First-principles data

DFT (r2SCAN) predicts that wurtzite BP has an average volume per atom of 11.7 Å3/atom. In the lab, BP (F-43m) shows a volume of 11.68 Å³/atom (diffraction).